Calculated properties

1. γ-AlNaO2: optB88-vdW theoretical smallest direct gap 3.810 eV
2. GaAs (space group C2/m): r²SCAN highest zone-centre vibration of the computed cell 278.4 cm⁻¹
3. monoclinic ordered Ba0.5Sr2.5OS2 (space group Cm): PBEsol static permittivity 17.8
4. tetragonal ordered BaSe0.75Te0.25 (space group I4/mmm): HSE06 theoretical band gap 2.65 eV
5. orthorhombic SeTe2Zn3 (space group Pmm2): PBEsol transverse speed of sound in a polycrystal 2.121 km/s, elastic Debye temperature 238.1 K
6. tetragonal PdRu2W (space group P4/mmm): r²SCAN density of states within about 0.2 eV of the Fermi level 0.497 states/eV per atom, mean Fermi velocity 5.516 10⁵ m/s, Drude plasma energy (mean over directions) 5.885 eV, Drude plasma energy (in the basal plane) 6.096 eV, Drude plasma energy (along c) 5.437 eV, resistivity times mean free path, ρλ (mean over directions) 9.659 10⁻¹⁶ Ω m²
7. cubic CdO2 (space group Pa-3): HSE06 theoretical smallest direct gap 3.089 eV
8. GaAl4N5 (space group R3m): HSE12s theoretical smallest direct gap 4.744 eV
9. B2 RuTi (space group Pm-3m), +4.5% [001]/[110] shear strain: HSE06 theoretical band gap 0.00 eV; vs expt.: unstrained RuTi (B2, Pm-3m): band gap = 0 eV (a metal, no gap)
10. tetragonal Nb4RuV (space group P4/mmm): PBEsol (remark: without LO-TO splitting) top optical phonon 273 cm-1
11. rock-salt TaC (space group Fm-3m), -1.5% biaxial strain in the (110) plane: PBEsol volume 10.7 Å³/atom; vs expt.: unstrained TaC (Fm-3m): volume = 11.04 Å³/atom (diffraction)
12. trigonal CaClNSr (space group P-3m1): PBEsol theoretical smallest direct gap 1.985 eV
13. Tl2ZrF6 (space group P-3m1), +1% biaxial strain in the (0001) plane: SevenNet-l3i5 (machine-learned potential) volume 19.5 Å³/atom
14. tetragonal As4BeCdSi2 (space group I-4), [001] axis strained uniaxially by -2.25%: HSE06 lowest optical phonon at the zone centre (negative if imaginary) 78.31 cm⁻¹
15. Pt2CuGa (space group I4/mmm): PET-OMAD-S (machine-learned potential) energy of formation -0.50 eV/atom
16. Ru: GFN1-xTB (tight binding) volume 14.1 Å³/atom; vs expt.: volume = 13.57 Å³/atom (diffraction)
17. monoclinic AlBiO3 (space group C2/m), (001) biaxial strain, ε∥ = +2%, ε⊥ = 0: MS1 energy relative to the unstrained cell 6.967 meV/atom, mean in-plane stress, positive in tension 4.794 GPa
18. tetragonal Cs2SnSrTe4 (space group I-42m): HSE06 theoretical band gap 2.17 eV
19. Mg2NiPd (space group Fm-3m): HSE06 energy of formation -0.50 eV/atom
20. tetragonal Al2BP3 (space group I-4m2), +2.25% [001]/[110] shear strain: r2SCANh theoretical smallest direct gap 1.887 eV
21. tetragonal Ge3LaRh (space group I4mm): r²SCAN (remark: without LO-TO splitting) top optical phonon 255 cm-1; vs expt.: highest zone-centre phonon = 267.1 cm⁻¹ (body-centred tetragonal, non-centrosymmetric, single crystal, 10 K, Raman scattering)
22. cubic BaPbSr (space group F-43m): LDA energy of formation -0.55 eV/atom
23. tetragonal Al3PdSr (space group I4mm): PBEsol density of states within about 0.2 eV of the Fermi level 0.461 states/eV per atom, shear modulus (Hill average) 37.20 GPa, Young's modulus (Hill average) 95.61 GPa, elastic constant C11 125.7 GPa, elastic constant C12 29.29 GPa, elastic constant C13 60.49 GPa
24. Zn3Al (space group R-3m): PBEsol (remark: doubtful) density of states within about 0.2 eV of the Fermi level 0.262 states/eV per atom, mean Fermi velocity 11.68 10⁵ m/s